Crystal & Symmetry & experimental value & Method & ΔH$_{f}$ [eV/atom] \\
\hline
KAu & Pm$\bar{3}$m, No. 221 & - & r²SCAN+rVV10 & -0.26 \\
ScZr$_{4}$N$_{4}$ & I4/m, No. 87 & - & r2SCAN meta-GGA & -1.79 \\
NaNiBi & Pnma & - & r2SCAN meta-GGA & -0.10 \\
V$_{8}$Si$_{9}$As$_{7}$ & P4mm, No. 99 & - & r2SCAN meta-GGA & -0.44 \\
TaFeCo2 & P4/mmm & - & r2SCAN meta-GGA & -0.16 \\
Pr$_{7}$O$_{8}$Te$_{2}$ & R$\bar{3}$m, No. 166 & - & r²SCAN+D4 & -3.15 \\
Y3Ru & Pnma & - & r2SCAN meta-GGA & -0.29 \\
stibnite-type BiSbSe$_{3}$ & - & - & optB86b-vdW & -0.31 \\
RbTaTeO$_{6}$ & Imma, No. 74 & - & r2SCAN meta-GGA & -2.15 \\
CuAl$_{3}$O$_{6}$ & R3, No. 146 & - & r²SCAN+U & -2.65 \\
KMoO$_{3}$ & Cmcm, No. 63 & - & r2SCAN meta-GGA & -2.11 \\
SnTe & P6$_{3}$/mmc, No. 194 & SnTe (Fm-3m): formation enthalpy -61.3 kJ/mol (298 K) & r²SCAN+rVV10 & -0.26 \\
Ti5Ta2N8 & R-3m & - & r2SCAN meta-GGA & -1.56 \\
L21 MnCo$_{2}$As & - & - & r2SCAN meta-GGA & -0.19 \\
GdFeO3 & #62 & formation enthalpy -1360 kJ/mol (298.15 K, solid-state electrochemical cells and DSC) & r2SCAN meta-GGA & -2.76 \\
Zn$_{3}$SbTe$_{2}$ & Cmc2$_{1}$, No. 36 & - & r²SCAN+rVV10 & -0.28 \\